First-principles data

crystal & symmetry & system & theory & remark & mean atomic volume [A^3/atom] & experiment \\
\hline
CoCuBaAs2 & I-4m2, No. 119 & -1% equibiaxial strain in (001) & PBE & - & 21 & - \\
ZrGeO4 & Cmmm, No. 65 & uniaxial [100] strain of +3% & LDA & - & 11 & unstrained ZrGeO4 (I41/a): volume 10.41 Å³/atom (diffraction) \\
PdTiSi2 & P2_1/m, No. 11 & - & PBE & - & 15 & - \\
ReNbS3Se & P3m1, No. 156 & - & PBE+D3(BJ) & - & 18 & - \\
Al7N2P3As2 & Cm & - & LDA & - & 17 & - \\
Bi2Sb2P3I3 & Cm, No. 8 & - & PBEsol & - & 30 & - \\
HfTa2Nb4N7 & Cm & +1% biaxial strain in the (001) plane & PBE & - & 11 & - \\
Al3NPAs & Imm2, No. 44 & - & PBEsol & - & 17 & - \\
ZrSi3O8 & P3, No. 143 & - & PBE & doubtful & 19 & - \\
TaBiPb2O6 & P4/mmm, No. 123 & - & SevenNet-0 (machine-learned potential) & - & 16 & - \\
Be & P6_3/mmc, No. 194 & - & SevenNet-l3i5 (machine-learned potential) & - & 8 & volume 8.11 Å³/atom (diffraction) \\
BiAgO2 & P4mm, No. 99 & - & PBE+D3(BJ) & - & 15 & - \\
α-CsSO2F & - & -3% equibiaxial strain in (001) & PET-OMat-S (machine-learned potential) & - & 23 & - \\
GaVC2 & P3m1 & - & SevenNet-l3i5 (machine-learned potential) & - & 12 & - \\
ordered Mg0.5Zn0.5O & P-4m2, No. 115 & -2% equibiaxial strain in (001) & rigid-ion Morse (force field) & - & 12 & - \\
Sr2AsNbO6 & P4/mmm & - & SevenNet-l3i5 (machine-learned potential) & - & 14 & - \\